{"compound": "C8H16Ag2N8Pt", "space_group": "P-1, triclinic", "method": "r2SCAN+rVV10", "electron effective mass [electron masses]": 0.83}
{"compound": "ScHf2Fe3", "space_group": "P4/mmm, tetragonal", "method": "r²SCAN", "elastic constant (C11) [GPa]": 336, "elastic constant (C12) [GPa]": 82.6, "elastic constant (C13) [GPa]": 76.8, "elastic constant (C33) [GPa]": 322, "elastic constant (C44) [GPa]": 74.1, "elastic constant (C66) [GPa]": 77.0}
{"compound": "Mn2Bi3", "space_group": "R-3c, rhombohedral", "method": "r²SCAN", "volume [Å³ per atom]": 26.6}
{"compound": "Y3Au2In4", "space_group": "C2/m, monoclinic", "method": "r²SCAN", "states at Fermi level with spin-orbit coupling [per eV per atom]": 0.43}
{"compound": "Ca4Pd2Ag", "space_group": "Cm, monoclinic", "method": "r²SCAN", "electrons per atom (filled shells, Pd 4d)": 9.7, "band centre from the Fermi level (filled shells, Pd 4d) [eV]": -2.89, "electrons per atom (filled shells, Ag 4d)": 9.9, "band centre from the Fermi level (filled shells, Ag 4d) [eV]": -5.20}
{"compound": "Cu4MnCl6F", "space_group": "F-43m, cubic", "method": "HSE", "theoretical gap of one spin [eV]": 3.69}
{"compound": "La2IBr2", "space_group": "C2/m, monoclinic", "method": "r2SCAN+rVV10", "volume [Å³ per atom]": 33.2}
{"compound": "Ac(CN2)Br", "space_group": "P21/m, monoclinic", "method": "r²SCAN", "quadrupole coupling size (Br) [MHz]": 53.3, "highest NQR line (Br) [MHz]": 28.9}
{"compound": "KGd2CuMo4O16", "space_group": "C2/c, monoclinic", "method": "r²SCAN", "electron density of states mass [m_e]": 3.3, "effective density of conduction states at 300 K [per cm³]": 1.5e+20, "distance to the next conduction band of its spin [eV]": 0.00, "hole density of states mass [m_e]": 19, "effective density of valence states at 300 K [per cm³]": 2.1e+21, "distance to the next valence band of its spin [eV]": 0.00}
{"compound": "CaSO4·2H2O gypsum", "method": "r2SCAN+rVV10 shifted to the HSE06 gap", "refractive index at 589 nm (nearly perpendicular to the bc plane)": 1.56, "refractive index at 589 nm (along b)": 1.57, "refractive index at 589 nm (at 8° from c)": 1.57, "expt.": "refractive index = 1.53 (gypsum, at 589 nm)"}
{"compound": "Y4Pd3Zn", "space_group": "Pmm2", "method": "r²SCAN", "interband ε2 (0.5 eV)": 85, "interband ε2 (0.75 eV)": 55, "interband ε2 (1 eV)": 38, "interband ε2 (1.25 eV)": 30, "interband ε2 (1.5 eV)": 19, "interband ε2 (2 eV)": 14}
{"compound": "Li4PtRuO6", "space_group": "C2, monoclinic", "method": "r²SCAN", "mean Bader charge (Li) [e]": 0.91, "mean Bader charge (Pt) [e]": 1.52, "mean Bader charge (Ru) [e]": 1.80, "mean Bader charge (O) [e]": -1.16}
{"compound": "Sr2CaMg2", "space_group": "P4/mbm", "method": "r²SCAN", "width of hyperbolic range [eV]": 0.00, "mean interband ε2 from 800 to 2500 nm": 24}
{"compound": "Cs2KF3", "space_group": "Immm", "method": "r²SCAN", "nearest neighbours (K–F) [Å]": 2.71, "nearest neighbours (Cs–F) [Å]": 2.91}
{"compound": "YPt4", "space_group": "Imma", "method": "r²SCAN", "absorption of a small sphere in water (400 to 700 nm) [μm²/μm³]": 14, "absorption of a small sphere in water (700 to 1350 nm) [μm²/μm³]": 4.1}
{"compound": "La2YBi3", "space_group": "Immm, orthorhombic", "method": "r2SCAN+rVV10", "interband ε2 (0.5 eV)": 1.7, "interband ε2 (0.75 eV)": 8.4, "interband ε2 (1 eV)": 13, "interband ε2 (1.25 eV)": 14, "interband ε2 (1.5 eV)": 12, "interband ε2 (2 eV)": 11}
{"compound": "K2UO2Br4", "space_group": "C2/m, monoclinic", "method": "r2SCAN+rVV10", "formation energy [eV per atom]": -2.21}
{"compound": "C14H12InN5O8", "space_group": "Aea2, orthorhombic", "method": "r2SCAN+rVV10", "energy above hull [meV/atom]": 241, "cohesive energy [eV/atom]": 5.06, "density [g/cm³]": 1.96}
{"compound": "Rb4ZnBi2", "space_group": "R-3m, rhombohedral", "method": "r2SCAN+rVV10 shifted to the HSE06 gap", "theoretical onset above band gap [eV]": 0.63, "onset of direct absorption at 10 per μm [eV]": 2.24, "direct absorption at 589 nm [per μm]": 7.3, "efficiency of an ideal solar cell 0.5 μm thick by direct absorption [%]": 17.5}
{"compound": "RbMnSbI6", "space_group": "P312, trigonal", "method": "HSE", "theoretical least direct gap [eV]": 3.07, "theoretical band gap with spin-orbit coupling [eV]": 2.69}
{"compound": "MgZr4Rh", "space_group": "P4/mmm, tetragonal", "method": "r²SCAN", "shear modulus [GPa]": 35.4, "Young's modulus [GPa]": 93.7, "Poisson ratio": 0.32, "density [g/cm³]": 6.40, "hydrostatic bulk modulus [GPa]": 80.7, "universal anisotropy index": 2.9}
{"compound": "RbTaBr6", "space_group": "F-43m, cubic", "method": "r2SCAN+rVV10", "nearest neighbours (Ta–Br) [Å]": 2.52, "nearest neighbours (Rb–Br) [Å]": 3.69}
{"compound": "CuAgAuZn", "space_group": "I-4m2, tetragonal", "method": "r²SCAN", "resistivity times mean free path along worst axis [×10⁻¹⁶ Ω m²]": 7.99}
{"compound": "NdOsO4", "space_group": "Pna21, orthorhombic", "method": "r²SCAN", "nearest neighbours (Os–O) [Å]": 1.88, "nearest neighbours (Nd–O) [Å]": 2.31}
{"compound": "CaNiF5", "space_group": "C2/c, monoclinic", "method": "r2SCAN+U shifted to the HSE06 gap", "onset of direct absorption at 1 per μm [eV]": 3.65, "theoretical onset above band gap [eV]": 0.20, "onset of direct absorption at 10 per μm [eV]": 4.98, "direct absorption at 589 nm [per μm]": 0.00, "efficiency of an ideal solar cell 0.5 μm thick by direct absorption [%]": 0.6}
{"compound": "K2NiF4", "space_group": "I4/mmm", "method": "r2SCAN+U", "elastic constant (C11) [GPa]": 113, "elastic constant (C12) [GPa]": 26.3, "elastic constant (C13) [GPa]": 29.2, "elastic constant (C33) [GPa]": 98.6, "elastic constant (C44) [GPa]": 17.6, "elastic constant (C66) [GPa]": 27.2}
{"compound": "CoC2N4H2", "space_group": "Pnnm, orthorhombic", "method": "r²SCAN", "volume [Å³ per atom]": 10.3, "expt.": "volume = 10.48 Å³/atom (293 K, diffraction)"}
{"compound": "GaGe2Bi", "space_group": "I-42d, tetragonal", "method": "r2SCAN+rVV10", "states at the Fermi level per eV per atom of its element (Ga 4s)": 0.008, "states at the Fermi level per eV per atom of its element (Ga 4p)": 0.049, "states at the Fermi level per eV per atom of its element (Ge 4s)": 0.012, "states at the Fermi level per eV per atom of its element (Ge 4p)": 0.073, "states at the Fermi level per eV per atom of its element (Bi 6s)": 0.015, "states at the Fermi level per eV per atom of its element (Bi 6p)": 0.044}
{"compound": "YBi3", "space_group": "Pmm2, orthorhombic", "method": "r2SCAN+rVV10", "interband ε2 (0.5 eV)": 31, "interband ε2 (0.75 eV)": 40, "interband ε2 (1 eV)": 44, "interband ε2 (1.25 eV)": 41, "interband ε2 (1.5 eV)": 33, "interband ε2 (2 eV)": 29}
{"compound": "NaBiPo2", "space_group": "R-3m", "method": "r²SCAN", "r2SCAN gap without the coupling [eV]": 0.68}
{"compound": "C4H6AgN3O5", "space_group": "Pnma, orthorhombic", "method": "r2SCAN+rVV10", "electron mass (along c) [m_e]": 2.7, "electron mass (along a) [m_e]": 3.5, "electron mass (along b) [m_e]": 48}
{"compound": "CaSc", "space_group": "P4/nmm, tetragonal", "method": "r²SCAN", "states at the Fermi level [per eV per atom]": 0.87}